First-principles data

formula  space group  case  method  remark  result  experiment
RhHgPb4  I422  +1.5% uniaxial strain along [100]  r2SCAN  -  volume 25.6 Å^3/atom  -
ZrTi2N3  P-3m1  -1.5% uniaxial strain along [0001]  LAK  -  DOS within ~0.2 eV of EF 0.355 states/eV per atom  -
monoclinic Au3 Pt1 Sn4  P2/m  -  PET-OMAD-S (machine-learned potential)  -  formation enthalpy -0.29 eV/atom  -
trigonal ordered Mg0.25Hg0.375Zn0.375S  P3m1  +2% equibiaxial strain in (0001), other strain components zero  PBE  -  nearest-neighbor distance averaged over all atoms 2.467 Å; minimum distance from Zn to its nearest neighbors 2.367 Å; d_max from Zn to its first coordination shell 2.480 Å  -
vacancy-ordered double perovskite Cs2PdI6  -  ε_[110] = +2%, uniaxial  PBE  without LO-TO splitting  maximum zone-center phonon frequency (no LO-TO splitting) 193 cm-1  -
rhombohedral Mo1 Ti1  R-3m  at 6 gigapascals  revTPSS  -  DOS within ~0.2 eV of EF 1.191 states/eV per atom; Fermi-surface average of vF 4.266 10⁵ m/s  -
Ru4IrNi3  Fmm2  -  PBEsol  -  d_max from Ir to its first coordination shell 2.661 Å  -
hexagonal ordered W0.5Mo0.5N  P-6m2  -  LDA  -  DOS within ~0.4 eV of EF 0.459 states/eV per atom  -
monoclinic Pb3 Se2 Te1  C2/m  +2% equibiaxial strain in (001), other strain components zero  GFN1-xTB (tight binding)  -  strain-induced change in total energy 13.92 meV atom⁻¹; direction-averaged in-plane stress σip (positive for tension) 3.918 GPa  -
orthorhombic Nb1 Si6 W2  C222  -  PBEsol  -  lattice parameter along the a axis 4.670 Å; b lattice parameter 8.035 Å; c lattice constant 6.535 Å; D_calc 8.520 g/cc; nearest-neighbor distance averaged over all atoms 2.544 Å; minimum distance from Si to its nearest neighbors 2.532 Å  -
trigonal Ge1 Pb3 Sn2  P3m1  -  PET-MAD-S 1.6 (machine-learned potential)  -  formation enthalpy 0.16 eV/atom  -
tetragonal Al2 As7 B3 Ga2  I-4m2  ε_[100] = -1.2%, uniaxial  PBEsol  -  c lattice constant 38.20 Å; D_calc 4.823 g/cc; nearest-neighbor distance averaged over all atoms 2.241 Å; minimum distance from Ga to its nearest neighbors 2.388 Å; d_max from Ga to its first coordination shell 2.394 Å; strain averaged over the two transverse directions 0.231 %  -
tetragonal ordered Ga0.5In0.5N  P4/nmm  -  HSE06  -  calculated Eg 1.45 eV  Ga0.5In0.5N (alloy, wurtzite, P63mc): band gap = 1.75 eV (film, 295 K, optical absorption)
W3Mo2N5  Cm  -1% biaxial strain in the (100) plane  PBEsol  -  DOS within ~0.2 eV of EF 0.506 states/eV per atom; strain-induced change in total energy 4.005 meV atom⁻¹; direction-averaged in-plane stress σip (positive for tension) -6.534 GPa  -
rhombohedral ordered Mg0.5Zn0.5O  R3m  +1.5% equibiaxial strain in (0001), other strain components zero  rigid-ion Morse (force field)  -  strain-induced change in total energy 5.025 meV atom⁻¹; direction-averaged in-plane stress σip (positive for tension) 4.368 GPa  -
monoclinic double perovskite La2MnFeO6  -  -  PBE+U  -  largest on-site spin moment 4.230 μB  -